{"compound": "Pd2B", "space_group": "No. 58", "method": "DFT (r2SCAN)", "V/N [A^3/atom]": 12.7, "measured": "volume 12.47 Å³/atom (diffraction)"}